DFT results

When Zr₂HfGeC₄ (P3m1) is calculated with HSE06, the calculated direct band gap is 1.688 eV.
When AlPS₃Se (P1) is calculated with vdW-DF3-opt2, the calculated direct band gap is 2.028 eV.
We ran r2SCAN on ordered MgAl₀.₇₅Ga₀.₂₅AsO (P1) and found that its calculated direct band gap is 1.833 eV.
When VBaN₃ (Cmcm) is calculated with HSE06 (remark: doubtful), the calculated direct band gap is 0.428 eV.
We ran PBEsol on ordered Sc₀.₅Al₀.₅N (P4/mmm) (P = 6 GPa) and found that its calculated direct band gap is 0.516 eV.
We ran HSE06 on ordered Cd₀.₂₅Zn₀.₇₅S₀.₇₅Te₀.₂₅ (P3m1) (P = 2 GPa) and found that its calculated direct band gap is 1.161 eV.
When ordered AlP₀.₅As₀.₂₅Sb₀.₂₅ (Amm2) is calculated with HSE06, the calculated direct band gap is 1.302 eV.
When InZnAsTe (R3m) is calculated with TASK, the calculated direct band gap is 1.126 eV.
Measurements on unstrained GeI2 (P-3m1) find a band gap of 2.59 eV (optical measurement). When CdI2-type germanium diiodide (P3̄m1) (+1.5% (0001) biaxial strain, out-of-plane dimension fixed) is calculated with HISS, the calculated direct band gap is 2.920 eV.
When PbCd2S2Se (Cmc21) is calculated with HSE06, the calculated direct band gap is 2.820 eV.
When TeSe₂ (C2) is calculated with optB86b-vdW (remark: doubtful: it relaxed to a cell whose proportions differ from the given one's by over 8%), the calculated direct band gap is 0.250 eV.
In the lab, unstrained TaNO (P21/c) shows a smallest direct gap of 2.67 eV (powder, optical). We ran HSE06 on β-TaNO (P21/c) (+1.6% biaxial strain in the (010) plane) and found that its calculated direct band gap is 3.330 eV.